Computed values

We ran r2SCAN on Ta2O5 (space group Cm) and found that its electron band mass is 2.31 m0. When W2GeSiO8 (space group Imm2) is calculated with PBEsol (remark: doubtful: it includes the strain energy of another functional's geometry), the enthalpy of formation is -1.93 eV/atom. We ran GW (G0W0 from PBEsol) on zinc-blende InP (space group F-43m) and found that its computed minimum direct band gap is 1.168 eV. When it is measured, the band gap is 1.42 eV (Varshni fit to 0 K). We ran PET-OMAD-S (machine-learned potential) on tetragonal WO3 (space group P4/ncc) and found that its atomic volume is 13.7 Å^3/atom. In experiments on it, the volume is 13.74 Å³/atom (diffraction). We ran GFN1-xTB (tight binding) on a 2D sheet of NbPtS4 (ε_biax = +4.8% in plane) and found that its elastic strain energy is 28.45 meV atom⁻¹ and its average in-plane stress (tensile positive) is 2.601 N/m. When Na3V6N11 (space group P4bm) is calculated with PBEsol, the electron band mass is 1.41 m0. We ran GFN1-xTB (tight binding) on ordered Sn0.5Ge0.5 (space group I-4m2) and found that its atomic volume is 28.5 Å^3/atom. When Co2NiSi6 (space group P-3m1) (uniaxial strain ε = -1.2% along [0001]) is calculated with MACE-MPA-0 (machine-learned potential), the atomic volume is 13.0 Å^3/atom.